{"compound": "Cu2ThBr6", "space_group": "P-31m", "method": "rVV10", "ΔEf [eV/atom]": -1.28}
{"compound": "NiAgSn", "space_group": "I4/mmm", "method": "DFT-LDA", "computed energy gap [eV]": 0.00}
{"compound": "AgSbO3 (silver antimonate)", "space_group": "C2/m", "method": "PET-OMAD-S (machine-learned potential)", "Hill shear modulus [GPa]": 21.58, "VRH-averaged elastic modulus E [GPa]": 60.00, "VRH Poisson's ratio": 0.391, "longitudinal wave velocity of the polycrystalline aggregate [km/s]": 4.285, "vt (polycrystal) [km/s]": 1.817, "Debye temperature ΘD from the average sound velocity [K]": 253.1}
{"compound": "GeSiCSn", "space_group": "Cc", "method": "HSE06 hybrid DFT", "computed lowest direct bandgap [eV]": 0.472}
{"compound": "LaCu", "space_group": "P6_3/mmc", "method": "HSEsol", "computed energy gap [eV]": 0.00}
{"compound": "NbRuIrCo", "space_group": "Pmmm", "system": "at 4.5 GPa", "method": "r2SCAN meta-GGA", "remark": "without LO-TO splitting", "highest phonon wavenumber at q = 0 (without LO–TO splitting) [cm-1]": 216}
{"compound": "Zr2FeGe", "space_group": "P2_1/m", "method": "r2SCAN meta-GGA", "N(E) within ~0.2 eV of EF [states/eV per atom]": 0.621}
{"compound": "FrAlO2", "space_group": "Fd-3m", "method": "AM05", "computed lowest direct bandgap [eV]": 3.979}
{"compound": "CaLaTeSe", "space_group": "R3m", "method": "DFT (PBEsol)", "mean atomic volume [Å³/atom]": 28.8}
{"compound": "VMoAs2", "space_group": "P-3m1", "method": "MACE-MPA-0 (machine-learned potential)", "mean atomic volume [Å³/atom]": 15.6}
{"compound": "Ga6N5P", "space_group": "P31m", "method": "DFT (PBEsol)", "C13 [GPa]": 79.16, "C33 [GPa]": 333.6, "C44 [GPa]": 77.09, "VRH Poisson's ratio": 0.261, "empirically estimated Vickers hardness [GPa]": 13.79, "longitudinal wave velocity of the polycrystalline aggregate [km/s]": 7.031}
{"compound": "CdIn2SiO6", "space_group": "R3", "system": "+2.25% biaxial strain in the (0001) plane, other dimensions held", "method": "DFT (PBEsol)", "lowest zone-centre optic mode frequency (negative when imaginary) [cm-1]": 80.98, "mean electronic dielectric constant ε∞": 4.996, "zero-frequency electronic refractive index (directional average)": 2.235}
{"compound": "WV2", "space_group": "Fd-3m", "method": "HSE06 hybrid DFT", "mean atomic volume [Å³/atom]": 13.9}
{"compound": "Na2CaGeCl6", "space_group": "R3", "system": "at 1 GPa", "method": "DFT (PBEsol)", "remark": "without LO-TO splitting", "highest phonon wavenumber at q = 0 (without LO–TO splitting) [cm-1]": 248}
{"compound": "CdZn2SeTe2", "space_group": "I-4m2", "method": "Stillinger-Weber (force field)", "C44 [GPa]": 30.94, "VRH Poisson's ratio": 0.313, "longitudinal wave velocity of the polycrystalline aggregate [km/s]": 3.928, "vt (polycrystal) [km/s]": 2.049, "Debye temperature ΘD from the average sound velocity [K]": 224.4}
{"compound": "MgLa2SiO6", "space_group": "I4/m", "system": "-1.2% biaxial strain in the (001) plane", "method": "DFT (PBEsol)", "strain energy Es [meV per atom]": 3.615, "direction-averaged in-plane stress σip (positive for tension) [GPa]": -4.506}
{"compound": "Ta2Cu", "space_group": "Fmmm", "method": "PET-OMat-S (machine-learned potential)", "ΔEf [eV/atom]": 0.07}
{"compound": "CsGeSbBr6", "space_group": "P312", "method": "DFT (PBEsol)", "lowest zone-centre optic mode frequency (negative when imaginary) [cm-1]": 14.24, "mean electronic dielectric constant ε∞": 3.941, "zero-frequency electronic refractive index (directional average)": 1.985, "linear birefringence (e-ray index minus o-ray index)": -0.316}
{"compound": "rock-salt scandium monoselenide", "space_group": "Fm-3m", "system": "-1% biaxial strain in the (001) plane", "method": "MS1", "N(E) within ~0.2 eV of EF [states/eV per atom]": 0.578, "average Fermi velocity [10⁵ m/s]": 6.911, "strain energy Es [meV per atom]": 3.955, "direction-averaged in-plane stress σip (positive for tension) [GPa]": -2.442}
{"compound": "CdGa4Bi4Se", "space_group": "R3m", "method": "r2SCAN meta-GGA", "mean atomic volume [Å³/atom]": 31.5}
{"compound": "TiPtZn", "space_group": "P4/nmm", "method": "HISS", "mean atomic volume [Å³/atom]": 15.6}
{"compound": "TlSbTeO6", "space_group": "P312", "method": "r2SCAN meta-GGA", "harmonic mean of the directional hole effective masses [m₀]": 0.805}
{"compound": "Ta", "space_group": "Im-3m", "method": "optB86b-vdW", "mean atomic volume [Å³/atom]": 18.0, "measured": "volume = 18.06 Å³/atom (diffraction)"}
{"compound": "TeSe2", "space_group": "C2", "system": "+1.6% uniaxial strain along [010], other dimensions held", "method": "rVV10", "remark": "doubtful: it relaxed to a cell whose proportions differ from the given one's by over 8%; without LO-TO splitting", "highest phonon wavenumber at q = 0 (without LO–TO splitting) [cm-1]": 168}
{"compound": "Zr4In2BC", "space_group": "P-3m1", "method": "DFT (PBEsol)", "N(E) within ~0.2 eV of EF [states/eV per atom]": 0.489, "Hill shear modulus [GPa]": 72.43, "VRH-averaged elastic modulus E [GPa]": 179.6, "C11 [GPa]": 227.5, "C12 [GPa]": 69.70, "C13 [GPa]": 58.65}
{"compound": "Na2HgSiS3Se", "space_group": "Cm", "method": "HSE06 hybrid DFT", "computed energy gap [eV]": 2.05}
{"compound": "MoB-type tungsten monoboride", "method": "DFT-LDA", "remark": "doubtful: it includes the strain energy of another functional's geometry", "ΔEf [eV/atom]": -0.41, "measured": "formation enthalpy = -63 kJ/mol (α, tetragonal Bg α-MoB-type, 298 K)"}
{"compound": "TiSnS3Se", "space_group": "Pm", "method": "rVV10", "remark": "without LO-TO splitting", "highest phonon wavenumber at q = 0 (without LO–TO splitting) [cm-1]": 315}
{"compound": "Sr2BaAl", "space_group": "P4mm", "method": "HISS", "N(E) within ~0.2 eV of EF [states/eV per atom]": 0.597, "average Fermi velocity [10⁵ m/s]": 3.572, "Hill shear modulus [GPa]": 11.50, "VRH-averaged elastic modulus E [GPa]": 27.70, "C11 [GPa]": 32.92, "C12 [GPa]": 5.96}
{"compound": "Mg3HgS2Se2", "space_group": "R3m", "method": "r2SCAN meta-GGA", "calculated density [g/cm³]": 4.070, "mean nearest-neighbour distance [Å]": 2.515, "unit-cell parameter a [Å]": 4.156, "c-axis length [Å]": 40.55, "mean distance d_avg of the 4 nearest atoms from the Mg site [Å]": 2.536}
{"compound": "Sm2Rh6BC", "space_group": "Fm-3m", "method": "PBEsol+SOC", "N(E) within ~0.4 eV of EF [states/eV per atom]": 1.779, "largest atomic spin magnetic moment [Bohr magnetons]": 5.137, "largest single-atom μ_orb (magnitude) [Bohr magnetons]": 2.159, "mixing enthalpy with respect to Pm-3m SmRh3C and Pm-3m SmRh3B [meV per atom]": -9.075}
{"compound": "FeNi3", "space_group": "P4/mmm", "system": "on the lattice of FePt3", "method": "r2SCAN meta-GGA", "remark": "doubtful", "N(E) within ~0.4 eV of EF [states/eV per atom]": 1.124, "DOS spin polarization near EF [%]": -27.42, "highest phonon frequency at q = 0 for the cell used in the calculation [cm-1]": 153.3, "largest atomic spin magnetic moment [Bohr magnetons]": 3.667, "measured": "unstrained FeNi3 (Cu3Au type, Pm-3m): ordered moment = 2.99 μB (for Fe, ordered state)"}